Computed values

| crystal | space group | system | method | remark | result | observed |
|---|---|---|---|---|---|---|
| H2TeO4 | P2_12_12_1 | - | rev-vdW-DF2 | doubtful | hole mass (harmonic mean over directions) 5.154 m_e | - |
| AgAuF4 | I4/mcm | in the NaAuF4 lattice | DFT (PBE) | - | hole mass (harmonic mean over directions) 3.180 m_e | - |
| BaLi2S2 | P-3m1 | - | DFT (PBEsol) | - | hole mass (harmonic mean over directions) 0.658 m_e | - |
| ScGe2SbTe5 | P3m1 | +1.5% shear strain between [11-20] and [0001] | rev-vdW-DF2 | - | hole mass (harmonic mean over directions) 0.130 m_e; energy relative to the unstrained cell 0.674 meV/atom; shear stress 0.491 GPa | - |
| cubic PbZrO3 | Pm-3m | - | RPBE | doubtful | hole mass (harmonic mean over directions) 1.620 m_e | - |
| Hf3ZrS7Se | Cm | uniaxial strain ε = +2.4% along [010] | PBE+D3(BJ) | - | hole mass (harmonic mean over directions) 0.612 m_e; energy relative to the unstrained cell 4.909 meV/atom; uniaxial stress, positive in tension 3.010 GPa | - |
| SrGeO3 | R32 | at p = 20 GPa | DFT (PBEsol) | - | hole mass (harmonic mean over directions) 2.050 m_e | - |
| GeSi2O6 | C2 | uniaxial strain ε = -1.2% along [001] | GLLB-SC | doubtful | hole mass (harmonic mean over directions) 3.524 m_e | - |
| SnGeSi2O8 | C2 | - | DFT (PBEsol) | - | hole mass (harmonic mean over directions) 3.395 m_e; shear modulus (Hill average) 21.52 GPa; Young's modulus (Hill average) 42.37 GPa; Poisson's ratio (Hill average) -0.016; longitudinal speed of sound in a polycrystal 3.539 km/s | - |
| InGa3AlAs5 | C2 | C2 ordering, 50% unlike pairs | PBE+D3 | - | hole mass (harmonic mean over directions) 0.093 m_e | - |
| GeSi5C6 | P3m1 | in the SnSi5C6 lattice | DFT (PBEsol) | - | hole mass (harmonic mean over directions) 0.573 m_e | - |
| AlTaO4 | Cmc2_1 | uniaxial strain ε = +3% along [001] | DFT (PBE) | doubtful | hole mass (harmonic mean over directions) 1.337 m_e | - |
| Ba2ZrPbO6 | P4/mmm | biaxial ε∥ = +1%, (110) plane | DFT (PBEsol) | doubtful | hole mass (harmonic mean over directions) 1.206 m_e | - |
| ZnRh2O4 | Fd-3m | - | r2SCAN meta-GGA | - | hole mass (harmonic mean over directions) 2.202 m_e | - |
| Li4GeCO6 | C2 | at p = 12 GPa | mBJ | - | hole mass (harmonic mean over directions) 1.886 m_e | - |
| Ba2ZrSnO6 | P4/mmm | uniaxial strain ε = +0.5% along [100] | DFT (PBEsol) | doubtful | hole mass (harmonic mean over directions) 1.327 m_e | - |
| Y2TiSiO7 | Cm | - | DFT (PBE) | doubtful | hole mass (harmonic mean over directions) 3.605 m_e | - |
| In2SeS | - | atomically thin sheet | optB88-vdW | - | hole mass (harmonic mean over directions) 3.697 m_e | - |
| 3R-WS2 | R3m | +1% uniaxial strain along [0001] | r2SCAN+D3(BJ) | - | hole mass (harmonic mean over directions) 0.667 m_e; energy relative to the unstrained cell 0.261 meV/atom; uniaxial stress, positive in tension 0.447 GPa | WS2 (single layer, P63/mmc): hole mass = 0.4 m_e (monolayer, film, 110 K, ARPES) |
| K2GeAs2 | Ibam | - | WC | - | hole mass (harmonic mean over directions) 0.978 m_e | - |
| KTaO3 | Pm-3m | -3% biaxial strain in the (001) plane, other dimensions held | DFT (PBEsol) | doubtful | hole mass (harmonic mean over directions) 1.397 m_e | - |
| YGaN2 | R-3m | - | DFT (PBE) | - | hole mass (harmonic mean over directions) 0.688 m_e | - |
| cubic perovskite PbSnO3 | - | - | SCAN | doubtful | hole mass (harmonic mean over directions) 1.440 m_e | - |
| Hf3GeSi2N8 | Pm | - | DFT (PBEsol) | doubtful | hole mass (harmonic mean over directions) 1.940 m_e | - |